Simulation summary

## K₃CrCl₅ in Cmcm, No. 63
r2SCAN+U+rVV10 results
ΔEf: -1.9 eV atom⁻¹

## CoWO4·H2O in C2/m, double counting: following, kelvin: 600
PBEsol+DMFT at 600 K results
proportion of states on the magnetic ions at the poorer edge of the DMFT band gap, defined as 0 if the gap is absent or set by a broad band: 0.0 %

## NaAlS₂ in R-3m, No. 166
TASK results
calculated TASK lowest direct band gap minus fundamental band gap: 0.59 eV

## CsTiF₅ in Pnma, No. 62
r²SCAN results
V/N: 18 Å³ per atom

## K2FeAuF6 in Fm-3m
r2SCAN+U results
ρ: 4.53 g/cm^3
decomposition energy ΔEd (compound minus competing phases): 182 meV/atom

## bismuth selenoiodide in Pnma, No. 62
HSE results
calculated smallest direct gap: 2.14 eV
measured: BiSeI (Pnma): smallest direct gap 1.39 eV (film, room-temperature photoluminescence peak)

## uranyl chloride in R-3, No. 148
r2SCAN+U results
V/N: 27 Å³ per atom
measured: UO2Cl2 (Pnma): volume 20.99 Å³/atom (diffraction)

## layered perovskite potassium tetrafluoronickelate(II), transition: Néel
PBE force theorem, mean field results
T_N (MFA, magnetic force theorem): 533 K

## KZnSb in P213
r²SCAN results
calculated band gap: 1.3 eV

## Rb₆AuBiTe in Imm2, No. 44
r2SCAN+rVV10 results
ρ: 3.79 g/cm^3
decomposition energy ΔEd (compound minus competing phases): 69 meV/atom
cohesive energy per atom: 2.15 eV atom⁻¹

## Os₃Ir₂Cu₃ in P-6m2, No. 187
r²SCAN results
ρ: 17.78 g/cm^3
cohesive energy per atom: 6.25 eV atom⁻¹
DOS at the Fermi level: 0.678 per eV per atom

## lithium pertechnetate in Cmcm, No. 63
G0W0 from r2SCAN results
smallest direct quasiparticle gap from G0W0 on top of r2SCAN: 5.85 eV
offset of the smallest direct gap above the band gap in G0W0 starting from r2SCAN: 0.00 eV

## inverse perovskite Ti₃AlN
GGA-PBE results
ρ: 4.36 g/cm^3
decomposition energy ΔEd (compound minus competing phases): 38 meV/atom
cohesive energy per atom: 5.86 eV atom⁻¹
DOS at the Fermi level: 0.81 per eV per atom

## LiBeCl₃ in C222, No. 21
r2SCAN0 results
calculated smallest direct gap: 8.54 eV
ρ: 1.95 g/cm^3
decomposition energy ΔEd (compound minus competing phases): 23 meV/atom

## BaMgTe₂ in I-42d, No. 122
HSEsol results
calculated smallest direct gap: 2.33 eV
ρ: 4.81 g/cm^3
decomposition energy ΔEd (compound minus competing phases): 116 meV/atom

## Fe₂NiB₃ in P2₁/m, No. 11
r²SCAN results
remark: the magnetic order is undecided
total magnetic moment per atom: 0.6 μB per atom